Ca2ZrSnS6 (P21/c) by DFT-PBEsol → shortest distance between two atoms 2.522 Å
TaNb2Si6 (C222) by hybrid DFT (HSE06) → calculated band gap 0.0 eV
Nb2V4MoMn (Cmmm) by DFT (r2SCAN) → volume 14 Å³ per atom
Au (Fm-3m), Hf_{Au} defect, substituted fraction x = 1/27 by vdW-DF2 → density of states within about 0.4 eV of the Fermi level 0.362 states/eV per atom
K3AgAu2As2 (C2/m) by DFT-PBEsol → longitudinal speed of sound in a polycrystal 2.651 km/s, transverse speed of sound in a polycrystal 1.379 km/s, elastic Debye temperature 153.5 K
MgPb2Sn2S5 (11-20) (R3m), t_film = 6.0 Å by DFT (LDA) → electron affinity 4.1 eV
AgGaSTe (I212121), Ge_{Ga} defect, 12.5% Ge doping by DFT (r2SCAN) → lattice constant a 5.899 Å, lattice constant b 6.276 Å, lattice constant c 11.22 Å, mean distance from the doped site to its 4 nearest neighbours 2.569 Å, change in volume per atom 0.989 %
TiNi2Al (P63/mmc), Tl substituting for Al, 1 in 8 by DFT-PBEsol → density of states within about 0.4 eV of the Fermi level 0.692 states/eV per atom
Sc6IrTe2 (P31m), P_{Te} defect, substituted fraction x = 1/12 by DFT-PBEsol → substitution energy -0.4 eV
Y4PtSe2S (P2/m), Hf_{Y} defect (next to 2 Pt, 1 S and 3 Se), substituted fraction x = 1/16 by DFT-PBEsol → substitution energy 1.3 eV
HfTi2C (Cmmm) by DFT (LDA) (remark: doubtful: it includes the strain energy of another functional's geometry) → formation energy -0.4 eV per atom
Y2PtZn3 (Pmm2), neutral Zn vacancy (next to 3 Zn), 24-atom cell by DFT-PBEsol → density of states within about 0.4 eV of the Fermi level 0.671 states/eV per atom
Lu2Si2O7 (P21/m), P_{O} defect (site 5 of 5), substituted fraction x = 1/28 by HISS (remark: doubtful) → calculated widest gap near the Fermi level 2.398 eV [measured: undoped Lu2Si2O7 (C2/m): optical gap = 7.15 eV (10 K, exciton peak in synchrotron VUV luminescence excitation)]
Bi2InFeO6 (R3) by DFT (r2SCAN) → lattice constant a 5.730 Å, lattice constant c 14.26 Å
Mg3V2O8 (Cmce), Bi_{Mg} defect (site 2 of 2), substituted fraction x = 1/6 by r2SCAN+D3(BJ) → net spin moment of the cell 1 μB, largest spin moment on one atom 0.412 μB
CdHgSSe (P3m1) by DFT (LDA) → volume 26 Å³ per atom
MgScGaSe4 (P222) by LAK → volume 28 Å³ per atom
NaCl-type CeSb (110), t_film = 11.1 Å by hybrid DFT (HSE06) (remark: doubtful: it includes the strain energy of another functional's geometry) → surface energy 1.0 J/m²
ScZr8 (I4/mmm), (001) surface, 6.6 Å film by DFT (r2SCAN) → mean distance to the nearest neighbour 3.083 Å, distance between the film's outermost nuclei 4.557 Å, shortest distance between two atoms 3.060 Å
Ta14WMo (P4/mmm) by DFT (LDA) → density of states within about 0.4 eV of the Fermi level 1.201 states/eV per atom
Ni2Co8Pt (C2/m) by hybrid DFT (HSE06) (remark: doubtful: it includes the strain energy of another functional's geometry) → formation energy -0.2 eV per atom
PdAu2Sn4 (110) (C2/m), t_film = 11.7 Å by r2SCAN+D3(BJ)-ATM → density of states within about 0.2 eV of the Fermi level 0.397 states/eV per atom
Cd2HgSSe2 (11-20) (P3m1), t_film = 8.5 Å by r2SCAN+SOC → ionization potential 5.8 eV
FeNi4Al (100) (C2/m), t_film = 7.6 Å by DFT-PBEsol → net magnetic moment 0.6 μB per atom